PET-OMat-S (machine-learned potential) predicts that GaAl2N2P (space group Cm) (-1.2% biaxial strain in the (100) plane) has an energy relative to the unstrained cell of 3.363 meV/atom and a mean in-plane stress, positive in tension of -3.382 GPa.
PET-OMat-S (machine-learned potential) gives ZrTa3Cr8 (space group P-4m2, tetragonal) (remark: without LO-TO splitting) a highest zone-center phonon frequency of 394 cm⁻¹.
SevenNet-l3i5 (machine-learned potential) gives LaCuGa2Al (space group Imm2) a shear modulus (Hill average) of 23.81 GPa, a Young's modulus (Hill average) of 64.69 GPa, a Poisson's ratio (Hill average) of 0.358, a longitudinal speed of sound in a polycrystal of 4.133 km/s, a transverse speed of sound in a polycrystal of 1.943 km/s and an elastic Debye temperature of 242.2 K.
r2SCAN meta-GGA predicts that CoAl (cobalt aluminide) (space group P6/mmm, hexagonal) has a computed band gap of 0.00 eV. As measured, CoAl (Pm-3m) has a band gap of 0 eV (metallic, no gap).
HSE06 hybrid DFT predicts that BaSrCa2Pt (space group P4/mmm, tetragonal) (remark: doubtful: it includes the strain energy of another functional's geometry) has a formation energy of -0.43 eV per atom.
SevenNet-0 (machine-learned potential) predicts that Fe2Al3Ga (space group C2, monoclinic) has a bulk modulus of 123 GPa.
SCAN+rVV10 gives alpha′-gallium(III) sulfide (space group Cc, monoclinic) a volume of 21.5 Å³ per atom. Experiment gives it a volume of 21.34 Å³/atom (294 K, diffraction).
r2SCAN meta-GGA predicts that Mg3Zn2Se5 (space group I-4m2) (+1% uniaxial strain along [110]) has a static dielectric constant of 7.8.
PET-OMAD-S+D3(BJ) (machine-learned potential) predicts that gamma-H4NBr (space group P4/nmm) (+1.5% uniaxial strain along [100]) has a volume of 10.3 Å³ per atom. Experimentally, unstrained H4NBr (P4/nmm) has a volume of 11.70 Å³/atom (diffraction).
optB86b-vdW gives In4AlN5 (space group R3m, rhombohedral) a computed band gap of 0.00 eV.
WC predicts that TiNbF6 (space group Fm-3m, cubic) has a computed band gap of 0.00 eV.
HSE06 hybrid DFT gives K2BaSnI6 (space group R3) (+1.6% uniaxial strain along [11-20]) a volume of 49.8 Å³ per atom.
DFT-LDA predicts that CdInPTe (space group R3m, rhombohedral) has a lowest optical phonon at the zone centre (negative if imaginary) of 35.80 cm⁻¹.
DFT (PBEsol) gives GeSi7 (space group Amm2, orthorhombic) a lowest optical phonon at the zone centre (negative if imaginary) of 84.89 cm⁻¹, a mean lattice thermal conductivity at 300 K of 56.70 W/(m K) and a mean lattice thermal conductivity at 300 K with a single isotope of each element of 61.75 W/(m K).
vdW-DF2 predicts that InAlS3 (space group R3m, rhombohedral) has a mean electron effective mass of 0.19 electron masses.
DFT (PBEsol) predicts that Al6As5Sb (space group P3m1, trigonal) (remark: doubtful) has a static dielectric constant of 12.0.
PBEsol on HSE06 bands+SOC gives InGaAl2Sb4 (space group P-42m, tetragonal) an electron mobility at 300 K (mean over directions) of 2871 cm²/(V s), an electron mobility at 300 K (in the basal plane) of 2660 cm²/(V s), an electron mobility at 300 K (along c) of 3294 cm²/(V s), a hole mobility at 300 K (mean over directions) of 467.7 cm²/(V s), a hole mobility at 300 K (in the basal plane) of 459.7 cm²/(V s) and a hole mobility at 300 K (along c) of 483.9 cm²/(V s).
r2SCAN meta-GGA gives CuAgSO4 (space group I-4, tetragonal) a density of 4.783 g/cm³, a mean distance to the nearest neighbour of 1.708 Å, a lattice constant a of 5.739 Å and a mean distance from the Cu site to its 4 nearest neighbours of 2.088 Å.
PET-OMat-S (machine-learned potential) gives LaCoSb2 (space group P4/nmm, tetragonal) a volume of 24.5 Å³ per atom.
DSH predicts that CsMgAgSe2 (space group Cmme, orthorhombic) has a computed band gap of 3.98 eV.
DFT (PBEsol) gives Pd2Au3In3 (space group P-62m, hexagonal) a formation energy of -0.34 eV per atom.
HSE06 hybrid DFT gives Ag4Ni (space group Fmmm) a computed band gap of 0.00 eV.
HSE06 hybrid DFT predicts that Cs2SiCl5Br (space group I4mm, tetragonal) has a computed band gap of 4.13 eV.
rSCAN predicts that Pt5InP (space group P4/mmm) (remark: doubtful: it includes the strain energy of another functional's geometry) has a formation energy of -0.50 eV per atom.
PBEsol+DMFT gives Y3PdZn2 (space group P4/mmm, tetragonal) a largest lasting moment of a d shell in the paramagnet of 0.021 μB, a largest instantaneous moment of a d shell of 0.742 μB and a mass enhancement of the quasiparticles of 1.001.
DFT (PBEsol) gives Li3TbBi2 (space group P-3m1) a lattice constant a of 4.625 Å, a lattice constant c of 7.201 Å, a density of 7.441 g/cm³ and a mean distance to the nearest neighbour of 2.862 Å. Experiment gives it a = 4.617, c = 7.309 Å (200 K, diffraction).
MACE-MPA-0+D3(BJ) (machine-learned potential) gives orthorhombic antimony triselenide (space group Pnma, orthorhombic) (uniaxial strain ∥ [001]: -1%) a volume of 27.3 Å³ per atom. In the lab, unstrained Sb2Se3 (Pnma) shows a volume of 26.92 Å³/atom (diffraction).
DFT (PBEsol) predicts that AgTaO3 (space group Pm-3m) (remark: without LO-TO splitting) has a highest zone-center phonon frequency of 554 cm⁻¹.
HSE06 hybrid DFT gives BaPtNiAs2 (space group I-4m2) (remark: without LO-TO splitting) a highest zone-center phonon frequency of 227 cm⁻¹.
DFT (PBEsol) gives Ga4NP2Sb (space group P-4m2) a lowest optical phonon at the zone centre (negative if imaginary) of 48.84 cm⁻¹.
DFT (PBEsol) predicts that LiYF4 (space group P4/mmm) (remark: without LO-TO splitting) has a highest zone-center phonon frequency of 430 cm⁻¹. When LiYF4 (I41/a) is measured, the highest zone-centre phonon is 447 cm⁻¹ (Raman).
r2SCAN meta-GGA gives Hf4CN3 (space group Cmmm) (on the lattice of Ti4CN3) a density of states within about 0.2 eV of the Fermi level of 0.216 states/eV per atom.